Calculated properties

zincblende MoN / PBE+D2 / electronic density of states near the Fermi level (within about 0.2 eV) 1.084 states/eV per atom / avg. Fermi velocity vF 3.709 10⁵ m/s
CoRhAs (P6̄2m, no. 189) / DFT (PBEsol) / electronic density of states near the Fermi level (within about 0.2 eV) 1.205 states/eV per atom / spin polarization near the Fermi level -87.20 % / maximum spin magnetic moment on a single atom 1.107 Bohr magnetons
ScGe2GaTe5 (P3m1), on the lattice of ScGe2SbTe5 / rev-vdW-DF2 / electronic density of states near the Fermi level (within about 0.2 eV) 0.387 states/eV per atom
fcc Ni / DFT (PBE) / electronic density of states near the Fermi level (within about 0.2 eV) 1.594 states/eV per atom / avg. Fermi velocity vF 2.928 10⁵ m/s / spin polarization near the Fermi level -78.59 % / maximum spin magnetic moment on a single atom 0.650 Bohr magnetons; vs expt.: ordered moment 0.6 μB (for Ni, reduced to saturation at 0 K)